Task: estimate the r2SCAN meta-GGA result for Ga1 O6 Sb1 Sr2 (P4/mmm).
Answer: G_VRH 105.5 GPa, Hill-averaged Young's modulus 260.4 GPa, C11 331.1 GPa, C12 96.18 GPa and C13 93.54 GPa

Experimentally, Fe (Im-3m) has a shear modulus of 82 GPa (α, 293 K), a Young's modulus of 212 GPa (polycrystal, 293 K, flexural resonance), a C11 of 237 GPa (α, single crystal), a C12 of 135 GPa (single crystal, 293 K) and a C44 of 116 GPa (α, 298 K).
Task: estimate the SevenNet-l3i5 (machine-learned potential) result for Fe (Im-3m) (started as bcc).
Answer: G_VRH 56.67 GPa, Hill-averaged Young's modulus 143.7 GPa, C11 134.7 GPa, C12 87.25 GPa and C44 100.2 GPa

Q: What does SevenNet-0 (machine-learned potential) give for Al4 Cd1 O8 Zn1 (Cm)?
A: The G_VRH is 41.60 GPa and the Hill-averaged Young's modulus is 115.2 GPa.

Q: What does PET-OMat-S (machine-learned potential) give for Au1 In1 Sn1 (F-43m)?
A: The G_VRH is 14.84 GPa, the Hill-averaged Young's modulus is 40.55 GPa, the C11 is 70.33 GPa, the C12 is 40.66 GPa, the C44 is 14.84 GPa and the Poisson's ratio (Voigt–Reuss–Hill average) is 0.366.

In experiments on Se (amorphous) at ambient pressure, the shear modulus is 3.74 GPa (glass, listed for glass transition range), the Young's modulus is 10.3 GPa (293 K), the Poisson's ratio is 0.33, the longitudinal speed of sound is 1.83 km/s and the transverse speed of sound is 0.96 km/s (290 K).
Task: estimate the DFT (PBEsol) result for Se (P3_221) (at 4.5 GPa).
Answer: G_VRH 36.54 GPa, Hill-averaged Young's modulus 91.91 GPa, relative enthalpy ΔH vs. the C2/m polymorph -53.04 meV atom⁻¹, Poisson's ratio (Voigt–Reuss–Hill average) 0.258, longitudinal wave velocity of the polycrystalline aggregate 4.278 km s⁻¹ and aggregate shear-wave velocity VS 2.444 km s⁻¹

Task: estimate the PET-OMAD-S (machine-learned potential) result for AgAuI2 (P3m1).
Answer: G_VRH 5.80 GPa, Hill-averaged Young's modulus 16.58 GPa, C11 48.22 GPa, C12 37.05 GPa, C13 33.60 GPa and C33 52.40 GPa

Q: What does DFT-LDA give for GeSSe (P3m1)?
A: The G_VRH is 20.76 GPa, the Hill-averaged Young's modulus is 53.43 GPa, the C11 is 128.6 GPa, the C12 is 53.19 GPa, the C13 is 20.36 GPa and the C33 is 32.20 GPa.

Q: What does PET-OMAD-S (machine-learned potential) give for RhTe (P63mc)?
A: The G_VRH is 7.84 GPa, the Hill-averaged Young's modulus is 22.74 GPa and the total-energy difference E − E_P63/mmc is 283.9 meV atom⁻¹.